Simulation summary

SnPbTe$_2$ (space group P4/mmm, #123), uniaxial strain ε = +1.6% along [001] | r²SCAN | lattice parameter along the a axis: 4.564 Å | unit cell dimension c: 6.561 Å | mass density: 7.061 g cm⁻³ | mean nearest-neighbour distance: 3.227 Å | shortest Pb nearest-neighbour distance: 3.227 Å | first-shell Pb bond distance (max.): 3.281 Å
Mo$_3$WO$_{12}$ (space group Pm, #6), (001) biaxial strain, ε = -1.2% | rVV10 | lattice parameter along the a axis: 3.860 Å | lattice parameter b: 3.686 Å | unit cell dimension c: 14.43 Å | mass density: 5.369 g cm⁻³ | mean nearest-neighbour distance: 1.782 Å | shortest W nearest-neighbour distance: 1.710 Å
V$_3$NbO$_8$ (space group Cmmm, #65) | rev-vdW-DF2+U | calculated VBM–CBM gap: 0.00 eV
NbZrCN (space group P4/mmm, #123) | PBEsol | lattice parameter along the a axis: 3.173 Å | unit cell dimension c: 4.542 Å | mass density: 7.630 g cm⁻³ | mean nearest-neighbour distance: 2.244 Å
Zn$_3$CdO$_4$ (space group Amm2, #38) | PBEsol | calculated VBM–CBM gap: 0.15 eV [experiment: Zn3CdO4 (alloy, P63mc): band gap = 2.46 eV (film, near-band-edge luminescence)]
LaCs$_3$Br$_6$ (space group Fm$\bar{3}$m, #225) | PBEsol | mass density: 3.482 g cm⁻³ | mean nearest-neighbour distance: 3.241 Å | lattice parameter along the a axis: 12.47 Å | average La-site bond length (6 nearest neighbors): 2.890 Å
TiPtSi2 (space group Pmn21) | rVV10 | D(E) averaged from about 0.2 eV below to about 0.2 eV above E$_F$: 0.453 states/eV per atom
Ni$_3$PtGeSi$_3$ (space group Pm, #6), uniaxially strained by +3% along [100], zero transverse strain | LDA (remark: doubtful) | E$_{strained}$ − E$_{unstrained}$: 10.38 meV/atom